LaPdAs (#216) by r²SCAN => average electron effective mass 0.50 mₑ
wurtzite-derived Zn3MoN4, -2% (001) biaxial strain by PBEsol => volume per atom 12 Å³ per atom [measured: unstrained Zn3MoN4 (Pmn21): volume = 12.33 Å³/atom (295 K, diffraction)]